{"compound": "PbHfO3", "space_group": "R-3", "system": "(10-11) slab, 13.9 Å film", "method": "HISS", "calculated direct gap E_g,dir [eV]": 3.877, "experimental value": "bulk PbHfO3 (perovskite, Pbam): band gap = 3.4 eV (optical measurement)"}
{"compound": "GaAlAsSb", "space_group": "Pmc21", "method": "GGA-PBEsol", "remark": "doubtful: the gap is so narrow that the bands may be crossed or inverted", "calculated direct gap E_g,dir [eV]": 0.138}
{"compound": "K2BeO2", "space_group": "P21/c", "system": "(010) surface, 5.7 Å film", "method": "HSEsol", "calculated direct gap E_g,dir [eV]": 3.087}
{"compound": "ZnBi2F12", "space_group": "P-1", "method": "GW (G0W0@r2SCAN)", "calculated direct gap E_g,dir [eV]": 5.566}
{"compound": "CsClF6", "space_group": "R-3", "system": "(11-20) slab, 15.8 Å film", "method": "r2SCAN-L", "calculated direct gap E_g,dir [eV]": 3.253}
{"compound": "HgZn4Te5", "space_group": "I-4m2", "system": "(100) surface, 6.5 Å film", "method": "HSE", "calculated direct gap E_g,dir [eV]": 2.094}
{"compound": "Mg2Cd3S4Te", "space_group": "R3m", "system": "(11-20) slab, 4.2 Å film", "method": "optB88-vdW", "calculated direct gap E_g,dir [eV]": 2.525}
{"compound": "YScCSe", "space_group": "R3m", "system": "(11-20) slab, 3.6 Å film", "method": "HSE", "calculated direct gap E_g,dir [eV]": 1.988}
{"compound": "Cd5Se2Te3", "space_group": "Imm2", "method": "GGA-PBEsol", "calculated direct gap E_g,dir [eV]": 0.426}
{"compound": "Pb5S2SeTe2", "space_group": "C2/m", "system": "(010) slab, 4.4 Å film", "method": "HSE", "calculated direct gap E_g,dir [eV]": 1.957}
{"compound": "MgSnN2", "system": "(100) thin film, about 9 Å thick ({10-10} on the underlying hexagonal axes), with Pb for the outermost Sn", "method": "HSE", "calculated direct gap E_g,dir [eV]": 0.643}
{"compound": "Tl2HgSiSe4", "space_group": "I-42m", "method": "DFT-LDA", "calculated direct gap E_g,dir [eV]": 0.712}
{"compound": "ullmannite-type IrSbS", "system": "(001) slab, 6.0 Å film", "method": "HISS", "calculated direct gap E_g,dir [eV]": 1.286}
{"compound": "AgP3O8", "space_group": "C2/m", "system": "(110) slab, 8.2 Å film", "method": "HISS", "calculated direct gap E_g,dir [eV]": 6.086}
{"compound": "KCO2H", "space_group": "Cmcm", "system": "(100) slab, 8.8 Å film", "method": "HISS", "calculated direct gap E_g,dir [eV]": 7.061}
{"compound": "BiSb2GaTe6", "space_group": "P1", "system": "isolated sheet, 2 layers", "method": "HSE12s", "calculated direct gap E_g,dir [eV]": 1.011}
{"compound": "AgSnCl3", "space_group": "R-3", "system": "(0001) slab, 12.0 Å film", "method": "HSE", "calculated direct gap E_g,dir [eV]": 4.051}
{"compound": "LaCO", "space_group": "C2/m", "system": "(010) slab, 4.0 Å film", "method": "HSE06@PBE", "calculated direct gap E_g,dir [eV]": 5.219}
{"compound": "MgZn2N2", "space_group": "P-3m1", "system": "(10-11) surface, 10.2 Å film", "method": "HSEsol", "calculated direct gap E_g,dir [eV]": 1.217}
{"compound": "Tl2CdGeS4", "space_group": "I-42m", "system": "(100) surface, 11.5 Å film", "method": "HSE", "calculated direct gap E_g,dir [eV]": 1.774}
{"compound": "ZnO", "space_group": "I4cm", "method": "HSE", "calculated direct gap E_g,dir [eV]": 2.637, "experimental value": "ZnO (wurtzite, P63mc): band gap = 3.37 eV"}
{"compound": "CaMgSb2", "space_group": "Pmmn", "system": "(100) slab, 4.4 Å film", "method": "r2SCAN+D3(BJ)", "calculated direct gap E_g,dir [eV]": 0.589}
{"compound": "ZnTe", "space_group": "Pmmn", "system": "(100) slab, 8.6 Å film", "method": "GLLB-SC", "calculated direct gap E_g,dir [eV]": 2.909, "experimental value": "bulk ZnTe (zinc blende, F-43m): band gap = 2.25 eV"}
{"compound": "ZrGeO4", "space_group": "I41/amd", "system": "(110) slab, 4.7 Å film", "method": "HSE", "calculated direct gap E_g,dir [eV]": 5.120}
{"compound": "Na2LiPSe4", "space_group": "I-4", "system": "(100) slab, 10.7 Å film", "method": "HSE", "calculated direct gap E_g,dir [eV]": 2.608}
{"compound": "HfSn3S5Se3", "space_group": "Pm", "system": "sheet, 1 layer", "method": "r2SCAN+D3(BJ)", "calculated direct gap E_g,dir [eV]": 1.154}
{"compound": "NaAgC2", "space_group": "P4/mmm", "system": "(110) slab, 10.5 Å film", "method": "GGA-PBEsol", "calculated direct gap E_g,dir [eV]": 1.903}
{"compound": "Sn4GeSe10", "space_group": "C2/m", "system": "sheet, 1 layer", "method": "rVV10", "calculated direct gap E_g,dir [eV]": 0.363}
{"compound": "Pb2CdSnSe4", "space_group": "R3m", "system": "(11-20) surface, 10.5 Å film", "method": "HSE", "calculated direct gap E_g,dir [eV]": 1.078}
{"compound": "K2CdCl4", "space_group": "C2/m", "system": "(100) slab, 17.2 Å film", "method": "HSE", "calculated direct gap E_g,dir [eV]": 5.258}
{"compound": "Cd2ZnSeTe2", "space_group": "I-4m2", "system": "(100) surface, 6.6 Å film", "method": "HSE", "calculated direct gap E_g,dir [eV]": 2.194}
{"compound": "CdHfF6", "system": "(001) thin film, about 8 Å thick, with H for the outermost F", "method": "HSE12s", "calculated direct gap E_g,dir [eV]": 4.358}